[DFT-LDA] NbS4Sn in P2/m, no. 10, nanosheet, 4 layers thick: work function = 5.99 eV
[DFT (PBE)] rutile F2Mn, neutral Li_i, 24-atom simulation cell, Mn-rich chemical potentials: formation energy = 0.31 eV
[DFT (PBE)] corundum-type In2O3(0001) slab in R-3c, no. 167, slab thickness = 9.7 Å: electron affinity χ = 5.17 eV [measured: In2O3 (Ia-3): electron affinity 4.5 eV]
[SCAN] C8NbSi4Ta3 in P3m1, no. 156, Sb_Si (site 4 of 4), 25% Sb doping: electronic density of states near the Fermi level (within about 0.4 eV) = 0.248 states/eV per atom
[DFT-LDA] hcp Ru(10-10) slab in P63/mmc, no. 194, slab thickness = 9.4 Å (remark: doubtful: it includes the strain energy of another functional's geometry): γ_surf = 3.55 J/m2
[DFT (PBE)] thortveitite-type As2Mg2O7: a-axis lattice constant = 6.647 Å, lattice parameter b = 8.656 Å, c lattice constant = 4.830 Å, crystallographic density Dx = 3.817 g/cm³, average nearest-neighbor distance = 1.768 Å, β (conventional cell) = 103.6 ° [measured: a = 6.567, b = 8.524, c = 4.739 Å (X-ray diffraction, on the paper's own axes), density 3.982 g/cm³ (thortveitite type, directly measured density)]
[r2SCAN meta-GGA] Al2PAs in R3m, (11-20) surface, 7.9 Å film: ionisation energy = 5.85 eV
[HSE06@PBE] ordered HfS0.5Se1.5 in Pm, no. 6: theoretical max. energy gap near EF = 1.291 eV, theoretical E_gap (HOMO-LUMO) = 1.291 eV [measured: HfS0.5Se1.5 (alloy, P-3m1): band gap 1.35 eV (300 K, optical absorption edge)]
[r2SCAN meta-GGA] SiC2O6 in C222 (remark: doubtful: it includes the strain energy of another functional's geometry): formation energy per atom = -1.47 eV atom⁻¹
[r2SCAN meta-GGA] Ca3Cl2Cu2O4(1 0 1) slab in I4/mmm, no. 139, slab thickness = 7.6 Å: electronic density of states near the Fermi level (within about 0.2 eV) = 0.376 states/eV per atom
[DFT (PBEsol)] ilmenite-type O3TiZn(11-20) slab, slab thickness = 10.1 Å: electron affinity χ = 4.45 eV
[PET-OMat-S (machine-learned potential)] CoPW(0 0 1) slab in Pnma, no. 62, slab thickness = 6.7 Å: γ_surf = 2.36 J/m2
[r2SCAN meta-GGA] ordered Zn0.25Cd0.75O in P-43m, no. 215, neutral Va_Cd, 32-atom host supercell: total spin magnetic moment of the cell = 2 μB, maximum local spin moment = 0.278 μB
[r2SCAN meta-GGA] MnO4W(0 0 1) slab in P2/c, no. 13, slab thickness = 5.0 Å: maximum local spin moment = 4.430 μB
[RPBE] Si2SnGe in P-4m2, Al substituting for Si, 6.25% Al: theoretical E_gap (HOMO-LUMO) = 0.000 eV
[DFT (PBEsol)] ordered CsCl0.5I0.5 in R-3m, no. 166, neutral Cl_i, 28-atom host supercell: total spin magnetic moment of the cell = 1 μB, maximum local spin moment = 0.135 μB
[DFT (PBE)] TaMoCo3Ni3 in Amm2, V substituting for Ta, 1 in 4 (remark: doubtful: it includes the strain energy of another functional's geometry): substitution energy = 0.47 eV
[DFT-LDA] SSeSn2Te2 in P3m1, no. 156, neutral Va_Te (site 2 of 2), 24-atom host supercell: electronic density of states near the Fermi level (within about 0.4 eV) = 0.354 states/eV per atom
[DFT (PBE)] In4NP3 in R3m, no. 160: a-axis lattice constant = 4.062 Å, c lattice constant = 39.91 Å, crystallographic density Dx = 4.946 g/cm³, average nearest-neighbor distance = 2.430 Å, separation of the closest pair of atoms = 2.190 Å
[DFT (PBEsol)] CoCuPt in P3m1, no. 156: a-axis lattice constant = 2.636 Å, c lattice constant = 6.276 Å
[DFT (PBEsol)] Al12Mo(0 0 1) slab in Im-3, no. 204, slab thickness = 7.5 Å: work function = 4.11 eV
[r²SCAN+rVV10] Ta2ReMoS8 in Cm (remark: doubtful): electronic density of states near the Fermi level (within about 0.4 eV) = 0.224 states/eV per atom
[DFT (PBE)] Ag3Pt(1 1 1) slab in Pm-3m, no. 221, slab thickness = 9.3 Å (remark: doubtful: it includes the strain energy of another functional's geometry): γ_surf = 0.87 J/m2
[DFT (PBEsol)] ordered Na0.75Li0.25F in Pm-3m, no. 221: average volume per atom = 11.5 A^3/atom
[HSE06@PBE] GeSSnTe(11-20) slab in R3m, no. 160, slab thickness = 6.2 Å: theoretical Eg = 0.75 eV
[DFT (PBE)] FeNi3(1 0 0) slab in I4/mmm, no. 139, slab thickness = 3.5 Å: average nearest-neighbor distance = 2.408 Å, film thickness (nucleus to nucleus) = 1.661 Å, separation of the closest pair of atoms = 2.405 Å
[DFT (PBEsol)] α-Pt2Si: a-axis lattice constant = 3.925 Å, c lattice constant = 5.938 Å, crystallographic density Dx = 15.18 g/cm³, average nearest-neighbor distance = 2.461 Å, separation of the closest pair of atoms = 2.461 Å [measured: a = 3.948, c = 5.963 Å (diffraction), density 16.268 g/cm³ (X-ray)]
[r2SCAN meta-GGA] MoSe2, vanadium atom occupying a molybdenum lattice site in a sheet, 14.3% V doping (remark: doubtful): total spin magnetic moment of the cell = 0.997 μB, maximum local spin moment = 0.588 μB
[DFT (PBEsol)] BInP2 in R3m, no. 160: formation energy per atom = 0.14 eV atom⁻¹
[PBE+D3(BJ)] AsClMgZn in P3m1, no. 156 (remark: without LO-TO splitting): highest phonon wavenumber at q = 0 (without LO–TO splitting) = 306 cm-1
[DFT (PBE)] AsBi2Ga3(0 1 0) slab in Imm2, no. 44, slab thickness = 6.5 Å: work function = 4.33 eV
[DFT (PBEsol)] FeRuS4 in P2/m, no. 10, neutral Fe_Ru, +1.5% biaxial epitaxial strain on (010) (ordered-phase indexing), 24-atom simulation cell, elemental phases as reference: formation energy = -0.01 eV